Simulation summary

r2SCAN meta-GGA predicts that a (110)-oriented surface of Ca6InO8 (Fm-3m, cubic) (Ca2InO4 termination above 2 O) has a work function of 5.1 eV.
r2SCAN meta-GGA predicts that the (011) surface of Sc3HfCo4 (Pmmm) (ending in Co (out of ScCo) over ScCo and HfCo) has a work function of 4.0 eV.
r2SCAN meta-GGA predicts that a (111)-oriented surface of L21 Ni2TiGa (Ti termination above Ni) has a work function of 3.0 eV.
r2SCAN meta-GGA predicts that the (001) surface of CuV6O15 (P-1) (ending in Cu over 2 O) has a work function of 6.3 eV.
r2SCAN meta-GGA gives a (10-10)-oriented surface of ErAl2Ge2 (P-3m1, trigonal) (Er termination above AlGe) a work function of 2.9 eV.
r2SCAN meta-GGA predicts that the (010) surface of Ba2Rh2In3 (C2/m) (ending in Ba2Rh2In3 over Ba2Rh2In3) has a work function of 2.7 eV.
r2SCAN meta-GGA predicts that a (101)-oriented surface of Y14ScIn (P4/mmm, tetragonal) (Y7In termination above Y7Sc) has a work function of 3.5 eV.
r2SCAN meta-GGA predicts that a (100)-oriented surface of MnGaSe3 (Pnma, orthorhombic) (Se termination above Se and Mn) has a work function of 5.7 eV.
r2SCAN meta-GGA predicts that a (100)-oriented surface of CaAuGa (Pnma, orthorhombic) (half a layer of Ca termination above Ca) has a work function of 2.6 eV.
r2SCAN meta-GGA predicts that a (0001)-oriented surface of Zr6FeAl2 (P-62m, hexagonal) (Zr3Al2 termination above Zr3Fe) has a work function of 3.5 eV.
r2SCAN meta-GGA gives a (10-11)-oriented surface of CaMg2Ag2Sn2 (R-3m, rhombohedral) (Sn termination above Mg) a work function of 4.3 eV.
r2SCAN meta-GGA gives a (131)-oriented surface of Ca7Ni4Sn13 (P4/m, tetragonal) (Ni termination above Ni and Sn) a work function of 3.9 eV.
r2SCAN meta-GGA gives a (100)-oriented surface of lanthanum hexaboride (Pm-3m, cubic) (half a layer of La termination above B) a work function of 3.7 eV. Experimentally, it has a work function of 2.6 eV (single crystal, (100) face, 300 K, field-emission retarding potential).
r2SCAN meta-GGA predicts that a (001)-oriented surface of NdNi4Si (Cmmm, orthorhombic) (NdNi2 termination above Ni2Si) has a work function of 3.7 eV.
r2SCAN meta-GGA gives a (001)-oriented surface of Mg2ZnIn (P4/mmm, tetragonal) (half a layer of In termination above Mg) a work function of 4.1 eV.
r2SCAN meta-GGA predicts that the (001) surface of Ti2GeSi (P21/m) (ending in Ge over Ti) has a work function of 4.8 eV.
r2SCAN meta-GGA gives a (40-1)-oriented surface of CaCu2Sn2 (C2/m, monoclinic) (Cu termination above CaSn2) a work function of 3.8 eV.
r2SCAN meta-GGA gives a (100)-oriented surface of Sc3SnC (Pm-3m, cubic) (ScSn termination above Sc2C) a work function of 3.5 eV.
r2SCAN meta-GGA predicts that the (110) surface of ZnPt2AuO6 (Cmmm) (ending in O over PtAu) has a work function of 5.7 eV.
r2SCAN meta-GGA gives a (011)-oriented surface of BaRh2In5 (Immm, orthorhombic) (Ba termination above In) a work function of 2.3 eV.
r2SCAN meta-GGA predicts that a (110)-oriented surface of Y2HfIr3 (P4/mmm, tetragonal) (Y2HfIr3 termination above Y2HfIr3) has a work function of 3.8 eV.
r2SCAN meta-GGA gives the (110) surface of Ta2As (Pnnm) (ending in As over Ta) a work function of 4.5 eV.
r2SCAN meta-GGA predicts that a (101)-oriented surface of YNi2B2 (C2/c, monoclinic) (NiB termination above Y) has a work function of 3.8 eV.
r2SCAN meta-GGA predicts that a (110)-oriented surface of MgGa2V3O8 (C2/m, monoclinic) (V termination above Ga) has a work function of 4.1 eV.